Simulation summary

* Hf1 Li2 N2(0001) slab in P3̄m1: PET-MAD adsorption energy of whole H2O by a learned potential, which relaxed the structures -0.46 eV
* Dy2 Pt3 Si5 in Ibam: DFT (r2SCAN) density 10.33 g/cm³, energy above competing phases -18 meV/atom, states at Fermi level 0.23 per eV per atom
* Hf4 Se1(100) slab in I4̄2d: DFT (r2SCAN) work function 3.2 eV
* Cd1 K6 Te4(213̄0) slab in P6₃mc: DFT (r2SCAN) (remark: perhaps lowered by a distortion) surface energy 0.2 J/m2
* Ga1 Pd1 Sm1(101) slab in Pnma: DFT (r2SCAN) adsorption energy of whole H2S in r2SCAN -0.77 eV
* Ca1 Ga16 Mg7 Se16 Te16 in C2: HSEsol net magnetic moment 0.0 μB/atom
* Ni1 P1 Rh1(211) slab in P4/nmm, non-spin-polarized: DFT (r2SCAN) surface energy 1.8 J/m2
* Pb15CdTe16 in Im-3m, (211) surface: DFT (r2SCAN) surface energy 0.3 J/m2
* Hf1 W1 in Cmmm: DFT (r2SCAN) bulk modulus 187 GPa
* Ce1 Pt1 Si2 in Cmcm: DFT (r2SCAN) computed band gap 0.0 eV; vs measured: band gap 0 eV (a metal, no gap)
* half-Heusler YNiBi(100) slab in F4̄3m, non-spin-polarized: r2SCAN+rVV10 work function 3.4 eV
* As7 Hg8 Mn1 P8 in Cm: r2SCAN+rVV10 (remark: the magnetic order is undecided) net magnetic moment 0.2 μB/atom
* monoclinic La₂SiO₅: an estimate of Ce³⁺'s light (r2SCAN+U ΔSCF and a learned potential's force constants, scaled to measurement) estimated energy of Ce³⁺'s 5d-4f emission 3.31 eV
* Ca2MgWO6 in P21/c: DFT (r2SCAN) shear modulus 87 GPa, Young's modulus 219 GPa
* Y2 Zn17 in R3̄m: DFT (r2SCAN) density 7.28 g/cm³, energy above competing phases -11 meV/atom, cohesive energy 2.03 eV/atom, states at Fermi level 0.21 per eV per atom
* Ag1 Se3 Sn2(010) slab in C2/m: r2SCAN+rVV10 surface energy 0.4 J/m2
* Mg3 Mn4 Si4 in Immm: DFT (r2SCAN) largest atomic moment 3.29 μB, magnetisation 0.00 T, size of the spin polarisation at Fermi level 0.00 %, lead of parallel spins over the best other order -31 meV per magnetic atom
* Cd1 Cu2 Ge1 S1 Te3 in Cm: the study of doping limits (r2SCAN+rVV10, against HSE06's band edges) n-type doping limit below the conduction-band bottom 0.32 eV, p-type doping limit above the valence-band top -0.14 eV
* Zn7Be8RuS16 in P1: DFT (r2SCAN) (remark: the magnetic order is undecided) largest atomic moment 1.08 μB, magnetisation 0.04 T, lead of parallel spins over the best other order -2 meV per magnetic atom
* Zr2Co17 in P63/mmc: DFT (r2SCAN) volume 12 Å³/atom
* Ag2 Hg1 Se4 Sn1 in I4̄: r2SCAN+rVV10 volume 28 Å³/atom; vs measured: Ag2 Hg1 Se4 Sn1 (Pmn21): volume 27.13 Å³/atom (diffraction)
* Ba1 O11 Ti5 in P2₁/c: DFT (r2SCAN) energy of a vacancy of O in a face 3.89 eV
* MgHfN2 in I41/amd, Al on Hf's site: the study of a defect (r2SCAN, against HSE06's band edges) defect's formation energy in mid-gap, under the growth that favours it 1.84 eV
* antiperovskite Co₃GaN: DFT (r2SCAN) formation energy -0.1 eV/atom